triclinic H3BO3 (P-1): calculated and measured properties

Volume. Calculations give 8.69 Å³/atom with r2SCAN+rVV10. Experiment gives 9.77 Å³/atom (diffraction).

Formation energy. Calculations give -1.633 eV/atom with r2SCAN+rVV10. Measurements give -1094.3 kJ/mol, or -1.6202 eV/atom (formation enthalpy, triclinic, 298 K) and -1087.9 kJ/mol, or -1.6108 eV/atom (formation enthalpy, 298 K).

Density. Calculations give 1.69 g/cm³ with r2SCAN+rVV10. Experiment gives 1.47 g/cm³ (triclinic, given as specific gravity), 1.46 g/cm³ (293 K), 1.48 g/cm³ (sassolite, triclinic) and 1.49 g/cm³ (sassolite, given as specific gravity).

Cohesive energy. Calculations give 4.76 eV/atom with r2SCAN+rVV10. In the lab it is 3057.5 kJ/mol, or 4.527 eV per atom (298 K, standard enthalpy of atomisation).